Calculated properties

According to PET-OMAD-S (machine-learned potential), Lu2Sc2CS3 (Cmmm) has a bulk modulus B0 of 104 GPa.
At the HSE06 hybrid DFT level, a (100) slab of WIr3 (Pmmn) (t_film = 8.7 Å) (remark: doubtful: it includes the strain energy of another functional's geometry) shows a γ_surf of 3.02 J m⁻².
At the r2SCAN meta-GGA level, Sc2RuIn (P4/mmm) shows an a-axis length of 3.304 Å, a lattice constant c of 7.118 Å, a mass density of 6.537 g/cc, a mean nearest-neighbor separation of 2.863 Å and a minimum nearest-neighbour distance of 2.781 Å. In experiments on it, a = 3.303, c = 7.052 Å (293 K, diffraction).
According to r2SCAN meta-GGA, a (110) slab of NaTaN2 (I-42d) (t_film = 3.8 Å) has a γ_surf of 1.97 J m⁻².
According to DFT (PBEsol), the (101) surface of CoNi5 (P4/mmm) (9.5 Å film) has an average DOS within approximately ±0.2 eV of the Fermi level of 1.420 states/eV per atom, a spin polarization ratio near the Fermi energy of -78.58 % and a largest local magnetic moment (spin contribution) of 1.861 μB.
At the DFT-LDA level, a neutral Cu vacancy (VCu) (next to 6 Al, 4 Cu and 2 Ni) in NiCu5Al4 (Cm) (30-atom simulation cell, with respect to the elemental phases) (remark: doubtful: it includes the strain energy of another functional's geometry) shows a defect formation energy of 1.14 eV.
At the MACE-MPA-0 (machine-learned potential) level, a neutral Mo vacancy (VMo) (site 1 of 3) in WMo5N6 (R32) (48-atom simulation cell, with respect to the elemental phases) shows a defect formation energy of 0.39 eV.
At the DFT (PBEsol) level, the (010) surface of BaS3 (Aea2) (8.6 Å film) shows a γ_surf of 0.25 J m⁻².